{"compound": "Cu2CdSnSSe3", "space_group": "Cm", "method": "PBE0+SOC", "atomic volume [Å³/atom]": 24}
{"compound": "PbGe₈Si₃", "space_group": "P3m1", "method": "PET-OMAD-S (machine-learned potential)", "atomic volume [Å³/atom]": 23}
{"compound": "MgCd₃S₄", "space_group": "P4̄3m", "method": "AM05", "atomic volume [Å³/atom]": 24}
{"compound": "Li₂Mg₂TlGaO₆", "space_group": "C2", "method": "PBEsol", "atomic volume [Å³/atom]": 10}
{"compound": "Ga₄SiO₈", "space_group": "C2/m", "system": "+4.5% (001) biaxial strain", "method": "PET-OMAD-S (machine-learned potential)", "atomic volume [Å³/atom]": 11}
{"compound": "AuBiO₄", "space_group": "I4̄", "method": "MACE-MPA-0 (machine-learned potential)", "remark": "doubtful: it relaxed to a cell whose proportions differ from the given one's by over 8%", "atomic volume [Å³/atom]": 18}
{"compound": "2H-CuAlO2", "space_group": "P63/mmc", "method": "PET-OMAD-S (machine-learned potential)", "atomic volume [Å³/atom]": 10, "experiment": "volume 9.99 Å³/atom (diffraction)"}
{"compound": "ZrTiNbPd", "space_group": "Cmm2", "method": "HSE06", "atomic volume [Å³/atom]": 18}
{"compound": "Y₃CuZn₂", "space_group": "P4/mmm", "method": "HISS", "atomic volume [Å³/atom]": 23}
{"compound": "MgCd₃S₃Se", "space_group": "Cm", "method": "PBEsol", "atomic volume [Å³/atom]": 25}
{"compound": "PdO₂", "space_group": "P3̄m1", "method": "PET-MAD-S 1.6+D3(BJ) (machine-learned potential)", "atomic volume [Å³/atom]": 11}
{"compound": "MgCdPt₂In₂", "space_group": "P4̄m2", "system": "-2% (001) biaxial strain", "method": "PET-OMAD-S (machine-learned potential)", "atomic volume [Å³/atom]": 21}